DFT results

We ran PBEsol on a two-dimensional crystal of Ge₂WCrTe₆ (+2.4% in-plane biaxial strain) and found that its ⟨dNN⟩ is 2.611 Å, its thickness d from the bottommost to the topmost atom is 3.342 Å, its minimum distance from W to its nearest neighbors is 2.772 Å and its d_max from W to its first coordination shell is 2.772 Å.

We ran HSE03 on a two-dimensional crystal of MgHgBr₄ and found that its calculated lowest direct band-gap energy E_dir is 3.100 eV.

We ran PBEsol on Rb2AuCuO4 in Amm2 (on the lattice of Cs2AuCuO4) and found that its average Rb-site bond length (first coordination sphere) is 3.170 Å.

When GaAlB₂N₄ in Pm is calculated with PBE (remark: without LO-TO splitting), the top zone-centre optical mode is 1023 cm^-1.

We ran WC on lanthanum dihydride in Fm3̄m (at the lattice parameters of LuH₂) and found that its DOS near EF (about ±0.2 eV) is 0.229 states/eV per atom and its ⟨vF⟩ is 6.934 10⁵ m/s.

We ran revPBE+D3(BJ) on zinc-blende boron monophosphide (under biaxial strain of +2.4% in the (110) plane) and found that its calculated Eg is 1.17 eV. Measurements on unstrained BP (adamantine, F-43m) find a band gap of 2.0 eV (300 K).

When Na₄Br₃Cl in Pm3̄m (external pressure of 1.5 GPa) is calculated with BLYP, the calculated lowest direct band-gap energy E_dir is 4.516 eV.

When HfSnS4 in P-3m1 (+1% uniaxial strain along [11-20]) is calculated with GW (G0W0@LDA), the calculated Eg is 1.81 eV.

When Nb₅Al₂C₃ in R3̄m is calculated with PET-OMAD-S (machine-learned potential), the bulk elastic modulus is 172 GPa.

We ran SevenNet-l3i5 (machine-learned potential) on HInO₂ in Pa3̄ (input structure: Pa-3) and found that its mean atomic volume is 9.8 Å^3/atom. Experimentally, HInO2 (Pmn21) has a volume of 9.80 Å³/atom (diffraction).

When In₃AlO₆ in R3 (ε_[11̄00] = -0.75%, uniaxial) is calculated with SevenNet-0 (machine-learned potential), the mean atomic volume is 12.0 Å^3/atom.

When Fe2S3 in R-3c (+3% uniaxial strain along [0001]) is calculated with WC (remark: doubtful), the DOS near EF (about ±0.2 eV) is 0.483 states/eV per atom.

We ran PET-OMat-S+D3(BJ) (machine-learned potential) on Al4Sb3P in P-43m (-3% biaxial strain in the (001) plane) and found that its total energy per atom referenced to zero strain is 13.65 meV/atom and its average in-plane stress (tensile positive) is -2.828 GPa.

When BiSb₅Te₆ in P3m1 (ε_[112̄0] = -0.5%, uniaxial) is calculated with PBE+D3(BJ), the mean atomic volume is 31.4 Å^3/atom.

We ran r²SCAN on tetragonal Ruddlesden-Popper Sr3Hf2O7 in I4/mmm (at 4.5 GPa) and found that its volume change is -2.795 %.

We ran WC on B2 MnPd in Pm3̄m (under biaxial strain of +1.5% in the (001) plane) and found that its total magnetic moment per atom is 0.00 μ_B/atom.

When AuCuSn₂ in P3̄m1 (under biaxial strain of +1.5% in the (101̄0) plane) is calculated with PET-MAD-S 1.6 (machine-learned potential), the mean atomic volume is 21.0 Å^3/atom.

When a sheet of GaTe (+0.75% biaxial strain in its plane) is calculated with PBE (remark: without LO-TO splitting), the top zone-centre optical mode is 274 cm^-1.

We ran PBE+D3(BJ) on Al4Se3S in P3m1 (remark: doubtful) and found that its mean atomic volume is 23.8 Å^3/atom.

When WVSi2 in Pmm2 is calculated with PET-OMAD-S (machine-learned potential), the bulk elastic modulus is 201 GPa.

We ran MACE-MPA-0 (machine-learned potential) on Sn₃GeSi₂N₈ in Pm (under biaxial strain of +1.2% in the (001) plane) and found that its total energy per atom referenced to zero strain is 2.573 meV/atom and its average in-plane stress (tensile positive) is 2.493 GPa.

We ran PBE+D3(BJ) on ZrReSe₄ in P6̄m2 (ε_[112̄0] = +2.4%, uniaxial) and found that its mean atomic volume is 21.9 Å^3/atom.

When InGa4As5 in I-4 is calculated with r²SCAN, the formation enthalpy is -0.44 eV per atom.

When Ca₂TiNbO₆ in P4/mmm is calculated with PBEsol, the mean atomic volume is 12.0 Å^3/atom.